Computed values

Formula & Space group & Case & Method & Remark & Result & experiment \\
\hline
Ni3SrGe2 & P63/mmc, #194 & (10-10) slab, 3.5 Å film & HSE06 hybrid DFT & - & theoretical band gap 0.0 eV & - \\
Co5TaTi4 & P4/mmm, #123 & (110) slab, 8.2 Å film & r2SCAN meta-GGA & doubtful & net moment 0.2 μB/atom & - \\
BaScO3 & Pm-3m & Sn substituting for Sc, 1 in 8 & HSE06 hybrid DFT & - & density of states within about 0.4 eV of the Fermi level 0.741 states/eV per atom & - \\
In3AuCo & P3m1, #156 & - & DFT (PBEsol) & - & volume 19 Å³/atom & - \\
cubic SrTiO3 & Pm-3m & Zr substituting for Sr, 25% Zr & r2SCAN meta-GGA & doubtful: the cells may differ in a second way, such as a distortion that only some of them made, so their differences needn't come from the stated change & lattice constant a 3.886 Å; mean distance from the doped site to its 12 nearest neighbours 2.550 Å; change in volume per atom -1.602 % & - \\
NiBiF6 & R-3, #148 & Zn-for-Ni substitution, 1 in 4 & DFT-LDA & - & density of states within about 0.4 eV of the Fermi level 0.255 states/eV per atom; largest spin moment on one atom 0.633 μB & - \\
BiAgSBr2 & Cmcm, #63 & As-for-S substitution, 1 in 6 & r2SCAN+D3(BJ) & - & lattice constant a 4.053 Å; lattice constant b 13.99 Å; lattice constant c 9.228 Å; mean distance from the doped site to its 4 nearest neighbours 2.639 Å; change in volume per atom 0.864 % & - \\
Rh2YLaGe4 & C2/m, #12 & neutral vacant Rh site, 32-atom cell, from the pure elements & r2SCAN+SOC & doubtful: it includes the strain energy of another functional's geometry & defect formation energy 2.5 eV & - \\
BaPd2Ga & R-3m & (11-20) surface, 8.8 Å film & r2SCAN meta-GGA & - & surface energy 0.9 J/m2 & - \\
CdMg2S2Se & Cmc21, #36 & - & MS0 & - & theoretical band gap 3.1 eV & - \\
Au3Pd4Ta2 & C2/m, #12 & (100) slab, 8.4 Å film & r2SCAN meta-GGA & - & density of states within about 0.2 eV of the Fermi level 0.471 states/eV per atom & - \\
In2BaO4 & R-3m, #166 & - & DFT (PBEsol) & - & theoretical band gap 1.0 eV & In2BaO4 (monoclinic, P21/c): band gap 2.8 eV (powder, diffuse reflectance) \\
corundum-type Ti2O3 & - & Au-for-Ti substitution, 6.25% Au & GFN1-xTB (tight binding) & - & density of states within about 0.4 eV of the Fermi level 1.462 states/eV per atom & - \\
Sc5PdGa4 & P4/mmm & (110) surface, 9.4 Å film & DFT (PBEsol) & - & work function 3.8 eV & - \\
AlGa2ScO6 & C2/c, #15 & - & HSE06 hybrid DFT & - & theoretical band gap 5.0 eV & - \\
BiVO3 & Pnma, #62 & (100) slab, 8.4 Å film & HSE06 hybrid DFT & - & net moment 0.4 μB/atom & - \\
Ni2LiIO6 & R3, #146 & neutral vacant O site (4-fold site), 40-atom cell, from the pure elements & HSE06 hybrid DFT & doubtful: it includes the strain energy of another functional's geometry & defect formation energy 3.1 eV & - \\
Rb2AuCuTe2 & - & (100) film, about 8 Å thick (on the ordered crystal's own axes), with K for the outermost Rb & HSE06 hybrid DFT & - & ionization energy 4.4 eV & - \\
NbZrNO3 & P21, #4 & (100) slab, 10.0 Å film & HISS & doubtful: it includes the strain energy of another functional's geometry & surface energy 1.4 J/m2 & - \\
Pt4Ru4Mo4WTa3 & Immm, #71 & - & DFT (PBEsol) & - & energy of formation -0.3 eV/atom & - \\
CaRb2Cl2I2 & I4/mmm, #139 & neutral vacant Cl site, 35-atom cell, from the pure elements & PET-OMat-S (machine-learned potential) & - & defect formation energy 4.3 eV & - \\
NiTiSc & Pnma, #62 & (001) slab, 11.0 Å film & r2SCAN+rVV10 & - & work function 3.0 eV & - \\
Mn2PuSi2 & I4/mmm, #139 & (100) slab, 3.8 Å film & CHGNet 0.3.0 (machine-learned potential) & - & surface energy 1.4 J/m2 & - \\
CuBi2O4 & I4/mmm, #139 & Al-for-Cu substitution, 1 in 5 & r2SCAN meta-GGA & - & lattice constant a 3.934 Å; lattice constant c 12.43 Å; mean distance from the doped site to its 4 nearest neighbours 1.839 Å; change in volume per atom 0.262 % & - \\
AlAsO4 & Cmmm & - & r2SCAN+rVV10 & - & energy of formation -2.2 eV/atom & AlAsO4 (P3121): formation enthalpy -1431.1 kJ/mol (298.15 K) \\
ordered In0.5GaAl0.5O3 & C2/c, #15 & (110) slab, 13.0 Å film & sX-LDA & - & theoretical smallest direct gap 3.507 eV & - \\
CdSrCs2Cl6 & Fm-3m, #225 & neutral Cd antisite on the Sr site, 40-atom cell, from the pure elements & BLYP & doubtful: it includes the strain energy of another functional's geometry & defect formation energy 4.1 eV & - \\
FeCo3Ni2 & P3m1 & (11-20) surface, 6.1 Å film & HSE06 hybrid DFT & - & net moment 1.7 μB/atom & - \\
PbCs2Cl6 & P-3m1, #164 & (10-10) slab, 18.9 Å film & N12 & - & surface energy 0.0 J/m2 & - \\
2H-AlCuO2 & - & Rh-for-Cu substitution, 5.56% Rh & HISS & - & theoretical gap between filled and empty levels 1.826 eV & - \\
VCaGe3 & P63/mmc, #194 & (10-10) slab, 21.3 Å film & r2SCAN+D3(BJ)-ATM & - & work function 4.1 eV & - \\
In2AuYb & Cmcm, #63 & - & HSE06 hybrid DFT & - & volume 24 Å³/atom & volume 23.16 Å³/atom (diffraction) \\